DFT results

SnCa3Te4 (R-3m) | r²SCAN+rVV10 | net magnetization 0.00 Bohr magnetons per atom
PtMgO3 (R-3) | r2SCAN | ΔEf -1.58 eV per atom
VHfP (Pnma) | the bands' velocities (r²SCAN, with PBEsol's spin-orbit correction) | r²SCAN intraband plasma frequency with spin-orbit coupling correction, if any 2.60 eV
Ag2SO3 (P2_1/c) | r²SCAN+rVV10 | ΔEf -0.82 eV per atom [measured: formation enthalpy = -490.8 kJ/mol (compiled table of standard values)]